First-principles data

According to HSE06 hybrid DFT, the lithium lanthanum titanium oxide LiLaTi2O6 (No. 26) has a computed VBM–CBM gap of 4.5 eV.
At the r2SCAN+rVV10 level, Cs4FeS5 (Cmmm) shows a computed VBM–CBM gap of 0.4 eV.
According to r2SCAN meta-GGA, Li2BeOF2 (No. 160) has a computed VBM–CBM gap of 8.5 eV.
At the DD-RSH-CAM with spin-orbit coupling level, ordered ZnTe0.6S0.4 (No. 119) shows a computed VBM–CBM gap of 2.1 eV.
At the DFT (PBE) level, intermetallic HfGa4 (No. 12) (spin polarization neglected) shows a computed VBM–CBM gap of 0.0 eV.
According to r2SCAN+U, the iron vanadium oxide FeVO4 (No. 62) has a computed VBM–CBM gap of 2.5 eV. Measurements on FeVO4 (phase I, P-1) find a band gap of 2.1 eV.
According to r2SCAN meta-GGA, the potassium copper chromium sulfide KCuCr2S4 (No. 5) has a computed VBM–CBM gap of 0.8 eV.
At the r2SCAN meta-GGA level, MgPt(CN)2 (No. 139) shows a computed VBM–CBM gap of 1.6 eV.
According to HSE06 hybrid DFT, the sodium beryllium oxide Na2BeO2 (No. 72) has a computed VBM–CBM gap of 5.5 eV.
At the r2SCAN+rVV10 level, Rb2SiH6 (Fm-3m) shows a computed VBM–CBM gap of 2.5 eV.
At the HSE06 hybrid DFT level, KAsO2 (No. 57) shows a computed VBM–CBM gap of 5.0 eV.
According to PBE0, HeSiO2 (No. 46) has a computed VBM–CBM gap of 9.6 eV.
At the HSE06 hybrid DFT level, the calcium lanthanum zirconium oxide CaLa2ZrO6 (No. 146) shows a computed VBM–CBM gap of 5.6 eV.
According to DD-r2SCANH with spin-orbit coupling, ThGeO4 (I41/amd) has a computed VBM–CBM gap of 7.0 eV.
At the HSE06 hybrid DFT level, the barium silver arsenide BaAgAs (No. 187) shows a computed VBM–CBM gap of 0.3 eV.
According to HSE06 hybrid DFT, UO2Cl2 (No. 139) has a computed VBM–CBM gap of 2.9 eV.
According to r2SCAN+U, MnFe5O8 (C2/m) has a computed VBM–CBM gap of 0.5 eV.
According to r2SCAN meta-GGA, the vanadium iridium nitride V3IrN (No. 167) has a computed VBM–CBM gap of 0.0 eV.
At the r2SCAN+D4 level, La2SeS2 (Pnma) shows a computed VBM–CBM gap of 1.1 eV.
At the DFT (PBE) level, intermetallic Mn2PdPt (No. 123) shows a computed VBM–CBM gap of 0.0 eV.
According to r2SCAN+rVV10, the cesium lead lanthanum sulfide Cs2PbLa2S5 (No. 160) has a computed VBM–CBM gap of 1.8 eV.
At the DD-r2SCANH with spin-orbit coupling level, CaPb2TeO6 (No. 148) shows a computed VBM–CBM gap of 4.7 eV.
According to HSE06 hybrid DFT, HgIBr (P213) has a computed VBM–CBM gap of 3.1 eV. Measurements on HgIBr (alloy, Cmc21) find a band gap of 2.7 eV (approximate absorption edge from UV-vis diffuse reflectance).
At the r2SCAN meta-GGA level, intermetallic NaZnBi (No. 186) shows a computed VBM–CBM gap of 0.0 eV.